Computed values

PdHfO3 in R-3, no. 148 by PBE → atomic volume 12.9 Å^3/atom
β-Sn by PBEsol → atomic volume 26.9 Å^3/atom [experiment: volume = 27.05 Å³/atom (diffraction)]
HfVPt5NiSi8 in Pm by PBEsol → atomic volume 14.8 Å^3/atom
HfTa2WO8 in P-1, no. 2 by PBEsol → atomic volume 11.7 Å^3/atom
MgSiN2 in P3m1 by r2SCAN+D3(BJ)-ATM → atomic volume 10.7 Å^3/atom
AuCuIn8 in C222 by PET-OMAD-S (machine-learned potential) → atomic volume 23.3 Å^3/atom
Zr4PtZn in C2/m by PBEsol → atomic volume 19.6 Å^3/atom
ordered W0.5Mo1.5N in Imm2, no. 44 by PET-MAD-S 1.6 (machine-learned potential) → atomic volume 12.1 Å^3/atom